Simulation summary

According to PBEsol+DMFT, Sc4CoCu3 (space group P4/mmm) (-3.6% biaxial strain in the (001) plane) has a largest lasting moment of a d shell in the paramagnet of 0.253 μB, a largest instantaneous moment of a d shell of 1.406 μB and a mass enhancement of the quasiparticles of 1.153.
According to LDA (VWN), ZrHf4Co (space group P4/mmm) has a density of states within about 0.2 eV of the Fermi level of 1.085 states/eV per atom.
At the r²SCAN level, LiLa2FeO6 (space group R-3) (+0.75% uniaxial strain along [0001]) (remark: not the ground state) shows a net moment of 0.3 μB per atom.
According to optB88-vdW, 4H-Si (space group P63/mmc) has an elastic Debye temperature of 646.0 K. Experiment gives Si (phase not stated) a Debye temperature of 645 K (listed as high-temperature value).
At the BLYP level, LuMn6Se8 (space group Fm-3m) (remark: not the ground state) shows a calculated band gap of 0.0 eV.
At the PET-OMat-S (machine-learned potential) level, Pd9HfPb2 (space group P-3m1) shows a volume of 17 Å³ per atom.
According to GGA-PBEsol, Ru2TiNiAl4 (space group P4mm) has a volume of 14 Å³ per atom.
At the GGA-PBEsol level, hexagonal-diamond Ge (space group P63/mmc) (+3% biaxial strain in the (11-20) plane) shows an energy relative to the unstrained cell of 18.91 meV/atom and a mean in-plane stress, positive in tension of 4.322 GPa.
At the GGA-PBEsol level, L10 NiFe (space group P4/mmm) shows a density of states within about 0.2 eV of the Fermi level of 0.645 states/eV per atom, a mean Fermi velocity of 4.546 10⁵ m/s, a spin polarisation near the Fermi level of -31.03 % and a largest spin moment on one atom of 2.534 μB. Measurements on Fe0.5Ni0.5 (alloy, Fm-3m) find an ordered moment of 2.54 μB (single crystal, for Fe, 300 K, disordered, neutron scattering).
According to HSE, Li2Si3O7 (space group Pbcm) (+1.6% uniaxial strain along [100]) has a volume of 12 Å³ per atom. Experiment gives unstrained Li2Si3O7 (Pbcm) a volume of 11.95 Å³/atom (298 K, diffraction).
At the TASK level, MnZnGa4O8 (space group F-43m) shows a largest spin moment on one atom of 4.556 μB.
At the GGA-PBEsol level, Y2AuZn (space group Fm-3m) shows a density of states within about 0.2 eV of the Fermi level of 0.716 states/eV per atom, a mean Fermi velocity of 4.136 10⁵ m/s, a shear modulus (Hill average) of 34.00 GPa, a Young's modulus (Hill average) of 89.63 GPa, an elastic constant C11 of 115.9 GPa and an elastic constant C12 of 65.28 GPa.
At the SOGGA11 level, Cs2SeS2 (space group Cmc21) (-1% uniaxial strain along [001]) (remark: doubtful: it relaxed to a cell whose proportions differ from the given one's by over 8%) shows a volume of 52 Å³ per atom.
According to HSE, orthorhombic BaTiO3 has a calculated smallest direct gap of 3.808 eV. Measurements on BaTiO3 (tetragonal, P4mm) find a smallest direct gap of 3.05 eV (single crystal, 298 K, from k^2 extrapolation, optical absorption edge).
According to HSE, CaMgSn2P4 (space group I-4) has a calculated smallest direct gap of 1.996 eV and a hole mass (harmonic mean over directions) of 0.423 m_e.
According to r²SCAN, HfPd4Sn3 (space group R-3m) has an energy of formation of -0.5 eV per atom.
According to PET-OMat-S (machine-learned potential), AlMn (space group P4/mmm) (+1.2% biaxial strain in the (001) plane) (remark: not the ground state; doubtful: it relaxed to a cell whose proportions differ from the given one's by over 8%) has a volume of 13 Å³ per atom.
According to GGA-PBEsol, LiVNO (space group Pmmn) has a density of states within about 0.2 eV of the Fermi level of 0.349 states/eV per atom, a shear modulus (Hill average) of 131.9 GPa, a Young's modulus (Hill average) of 316.2 GPa, a Poisson's ratio (Hill average) of 0.199, a longitudinal speed of sound in a polycrystal of 8.898 km/s and a transverse speed of sound in a polycrystal of 5.456 km/s.
At the r²SCAN level, Cs2PtSb2 (space group Cmcm) shows a lattice constant a of 7.650 Å, a lattice constant b of 15.05 Å, a lattice constant c of 6.992 Å, a density of 5.812 g/cm³ and a mean distance to the nearest neighbour of 3.064 Å.
According to HSE, TiSnPtSe6 (space group Cm) has a calculated smallest direct gap of 1.310 eV.
At the HSE level, ScTaN2O (space group P4mm) (at 10 GPa) shows a volume of 13 Å³ per atom.
At the MACE-MPA-0 (machine-learned potential) level, Zr2Ni12Si7 (space group P-3) shows a volume of 13 Å³ per atom.
At the r²SCAN level, NdPd2Pb2 (space group I4/mmm) (remark: not the ground state) shows a volume of 25 Å³ per atom.
According to optPBE-vdW, Co2PtAl4 (space group R-3m) has an energy of formation of -0.6 eV per atom.
At the MEAM (force field) level, TiNiAl6 (space group C2/m) (C2/m order with 83% unlike pairs) (remark: doubtful: it relaxed to a cell whose proportions differ from the given one's by over 8%) shows a volume of 15 Å³ per atom.
At the GGA-PBEsol level, MnPd5 (space group Amm2) shows a lattice constant a of 4.470 Å, a lattice constant b of 8.179 Å, a lattice constant c of 4.739 Å, a density of 11.25 g/cm³, a mean distance to the nearest neighbour of 2.718 Å and a shortest distance from Pd to its first shell of neighbours of 2.709 Å.
According to HSE, CsNpAgS3 (space group Cmcm) (+2.4% biaxial strain in the (001) plane) has a largest spin moment on one atom of 2.937 μB.
At the rev-vdW-DF2 level, Pd2AuCuSn4 (space group P-3m1) shows a density of states within about 0.4 eV of the Fermi level of 0.362 states/eV per atom.
According to r²SCAN, Zn3PdGa2Al3 (space group P-62m) (remark: without LO-TO splitting) has a top optical phonon of 280 cm⁻¹.
At the PET-OMat-S (machine-learned potential) level, MgTaRh2 (space group Fm-3m) shows a volume of 16 Å³ per atom.
At the WC level, V2Sn (space group I4/mmm) shows a calculated band gap of 0.0 eV.
According to r²SCAN, SrRhAs (space group P213) has a calculated band gap of 0.0 eV.